Calculated properties

Calculations on ZrSn2O6 (P-31m) with r²SCAN yield a calculated min. direct gap of 3.95 eV. With HSE06, we obtain for Ga2Te3 (Cc) a calculated min. direct gap of 1.41 eV and a calculated Eg^SOC of 1.20 eV. In experiments on Ga2Te3 (F-43m), the band gap is 1.3 eV. With r2SCAN+U, we obtain for CaNiPd3O8 (R-3m) a calculated min. direct gap of 1.69 eV and a calculated Eg^SOC of 1.69 eV. Calculations on TlTiSbO6 (P312) with HSE06 yield a calculated min. direct gap of 3.21 eV and a calculated Eg^SOC of 2.95 eV. With r²SCAN, we obtain for LiScO2 (I41/amd) a calculated min. direct gap of 4.53 eV. Calculations on Ac6NpO12 (R-3) with HSE06 yield a calculated min. direct gap of 3.68 eV. With r2SCAN+U+rVV10, we obtain for Mn2As3O6Cl (P2/c) a calculated min. direct gap of 2.95 eV and a calculated Eg^SOC of 2.93 eV. With HSE06, we obtain for Na4SiO4 (P-1) a calculated min. direct gap of 5.18 eV. With HSE06, we obtain for HfTeO5 (P21/c) a calculated min. direct gap of 4.16 eV and a calculated Eg^SOC of 4.16 eV. With r²SCAN, we obtain for 1:2 ordered perovskite barium magnesium niobate a calculated min. direct gap of 3.48 eV. With HSE06, we obtain for ZnSO4 (Pnma) a calculated min. direct gap of 6.33 eV. Calculations on AgMg2InS4 (Pmn21) with HSE06 yield a calculated min. direct gap of 2.90 eV and a calculated Eg^SOC of 2.89 eV. Calculations on cubic Pb2MgTeO6 with HSE06 yield a calculated min. direct gap of 4.22 eV, a calculated Eg^SOC of 3.82 eV, a density of 8.67 g/cm³ and a decomposition energy ΔEd (compound minus competing phases) of 25 meV per atom. Calculations on NaBiTe2 (R-3m) with HSE06+D3 yield a calculated min. direct gap of 1.84 eV, a calculated Eg^SOC of 0.76 eV, a density of 6.71 g/cm³ and a decomposition energy ΔEd (compound minus competing phases) of -51 meV per atom. With HSE06, we obtain for MgZnS2 (Pna21) a calculated min. direct gap of 3.97 eV, a density of 2.99 g/cm³ and a decomposition energy ΔEd (compound minus competing phases) of 14 meV per atom. Calculations on CrV2O5 (C2/c) with HSE06 yield a calculated min. direct gap of 2.44 eV, a density of 4.83 g/cm³ and a decomposition energy ΔEd (compound minus competing phases) of -3 meV per atom. Calculations on SnTe (tin(II) telluride) (Pnma) with HSE06 yield a calculated min. direct gap of 0.93 eV. Experimentally, SnTe (NaCl type, Fm-3m) has a band gap of 0.18 eV (at L). Calculations on Mg2Si2Sb3P (C2) with HSE06 yield a calculated min. direct gap of 1.38 eV, a calculated Eg^SOC of 1.28 eV, a density of 3.80 g/cm³ and a decomposition energy ΔEd (compound minus competing phases) of 106 meV per atom. Calculations on Cs2AsCl5 (I4mm) with HSE06 yield a calculated min. direct gap of 4.32 eV and a calculated Eg^SOC of 4.07 eV. Calculations on Li7W5O16 (Cm) with HSE06 yield a calculated min. direct gap of 1.08 eV. Calculations on AgHg2AlTe4 (I-42m) with HSE06 yield a calculated min. direct gap of 0.97 eV and a calculated Eg^SOC of 0.70 eV. Calculations on Sr3Fe2O5 (Immm) with HSE06 yield a calculated min. direct gap of 2.28 eV. Calculations on Cu2Ga2Se3S (C2) with HSE06 yield a calculated min. direct gap of 1.54 eV and a calculated Eg^SOC of 1.50 eV. In the lab, CuGaS0.5Se1.5 (alloy, I-42d) shows an optical gap of 1.67 eV (absorption) and a band gap of 1.87 eV (experimental value quoted from Samanta). With HSE06, we obtain for Cs2NaTbCl6 (Fm-3m) (remark: 4f levels left out) a calculated min. direct gap of 6.55 eV.